Simulation summary

Crystal & Space group & System & Theory & Cell volume per atom [A^3/atom] & observed \\
\hline
trigonal AuCuSn2 & P-3m1 & (10-10) plane strained biaxially by -0.8% & PBE & 21 & - \\
triclinic K4PbO4 & P-1 & under 1.5 GPa pressure & PET-OMAD-S (machine-learned potential) & 20 & K4PbO4 (P-1) at ambient pressure: volume = 20.79 Å³/atom (diffraction) \\